Calculated properties

Task: estimate the MACE-MPA-0+D3(BJ) (machine-learned potential) result for Sn3GeSe8 (space group P2/m).
Answer: compression modulus 27 GPa

Task: estimate the DFT (LDA) result for SnBiSbS4 (space group R3m).
Answer: average volume per atom 23.6 Å^3/atom

Q: What does DFT (PBEsol) give for Mo6PbS8 (space group R-3) (+2.4% biaxial strain in the (0001) plane)?
A: The average volume per atom is 18.8 Å^3/atom.
Experiment gives unstrained Mo6PbS8 (R-3) a volume of 18.63 Å³/atom (diffraction).

Q: What does DFT (PBEsol) give for NbW3Mo2 (space group Amm2) (+2.25% uniaxial strain along [010], other dimensions held) (remark: doubtful: the k-mesh, or the interpolation on it, may be too coarse)?
A: The D(E) averaged from about 0.2 eV below to about 0.2 eV above EF is 0.448 states/eV per atom.

Q: What does DFT (PBEsol) give for MgAuZn2 (space group Fm-3m)?
A: The average volume per atom is 15.5 Å^3/atom.

Q: What does PBEsol+D3(BJ) give for BaCaAsI (space group Pmm2) (remark: doubtful)?
A: The hole effective mass mh* harmonically averaged over directions is 1.160 mₑ.

Q: What does DFT (PBE) give for Pt4SiGe3 (space group I4mm) (on the lattice of Ni4SiGe3)?
A: The mean nearest-neighbour distance is 2.376 Å and the average distance from the Pt site to the atoms in its nearest-neighbour shell is 2.570 Å.

Q: What does DFT (PBE) give for B2 AuZn (+4.5% shear strain between [001] and [110])?
A: The lowest q = 0 optical phonon frequency ν_opt (minus sign if imaginary) is 109.1 cm^-1.

Q: What does DFT (PBEsol) give for SrHfO3 (space group Pnma) (+3.6% biaxial strain in the (001) plane, other dimensions held)?
A: The average in-plane normal stress (+ tensile, − compressive) is 11.68 GPa.

Q: What does GFN1-xTB (tight binding) give for 4H-SiC (-2% uniaxial strain along [11-20])?
A: The calculated E_gap is 2.28 eV.
Experimentally, unstrained SiC (4H, P63mc) has a band gap of 3.23 eV (approximate).

Q: What does DFT (r2SCAN) give for L12 Fe3Ga?
A: The net magnetic moment μ is 1.80 μB/atom.

Q: What does MACE-MPA-0 (machine-learned potential) give for In5BN6 (space group R3) (remark: without LO-TO splitting)?
A: The highest optical phonon frequency at Γ is 611 cm^-1.

Task: estimate the MACE-MPA-0+D3(BJ) (machine-learned potential) result for SnGe3Si2N8 (space group Pm) (+0.5% biaxial strain in the (010) plane).
Answer: average volume per atom 12.4 Å^3/atom

Q: What does rev-vdW-DF2 give for VSn2S5Se (space group P3m1) (-2.4% uniaxial strain along [1-100], other dimensions held)?
A: The mean nearest-neighbour distance is 2.505 Å, the minimum first-shell distance around Sn is 2.540 Å and the distance from tin to the furthest atom in its first coordination sphere is 2.564 Å.

Q: What does GW (G0W0@PBE) give for wurtzite InP (space group P63mc)?
A: The calculated lowest direct band-gap energy E_dir is 1.064 eV.
In experiments on InP (P63mc), the band gap is 1.42 eV (nanostructure, 300 K, photoluminescence).

Task: estimate the MACE-MPA-0 (machine-learned potential) result for AlAsO4 (space group I-4) (on the lattice of AlPO4).
Answer: compression modulus 24 GPa
In experiments on unstrained AlAsO4 (trigonal, P3121), the bulk modulus is 36 GPa.

Task: estimate the CHGNet 0.3.0 (machine-learned potential) result for CoCO3 (space group R-3c) (+3% uniaxial strain along [0001], other dimensions held) (remark: without LO-TO splitting).
Answer: highest optical phonon frequency at Γ 1091 cm^-1

Task: estimate the r2SCAN+D3(BJ) result for 1T-SnS2 (-2.4% biaxial strain in the (0001) plane).
Answer: average volume per atom 22.3 Å^3/atom

Task: estimate the GW (G0W0@LDA) result for CsCl-type CsBr (space group Pm-3m) (at 3 GPa).
Answer: calculated lowest direct band-gap energy E_dir 6.875 eV
Experimentally, CsBr (Pm-3m) at ambient pressure has a band gap of 7.3 eV.

Q: What does SevenNet-0 (machine-learned potential) give for Mn3IrN (space group Pm-3m) (+0.5% biaxial strain in the (001) plane)?
A: The total energy per atom referenced to zero strain is 0.186 meV/atom and the average in-plane normal stress (+ tensile, − compressive) is 0.512 GPa.

Task: estimate the DFT (PBEsol) result for K3Sb (space group P63/mmc) (remark: doubtful).
Answer: hole effective mass mh* harmonically averaged over directions 1.332 mₑ

Task: estimate the DFT (PBEsol) result for Ba2ZrTiO6 (space group P4/mmm) (+1.5% shear strain between [001] and [100]) (remark: doubtful).
Answer: hole effective mass mh* harmonically averaged over directions 1.265 mₑ

Q: What does DFT (PBEsol) give for PbZn2SeTe2 (space group Imm2)?
A: The average volume per atom is 31.1 Å^3/atom.

Task: estimate the DFT (PBEsol) result for NiSc (space group Pm-3m) (-1.5% biaxial strain in the (001) plane) (remark: without LO-TO splitting).
Answer: highest optical phonon frequency at Γ 207 cm^-1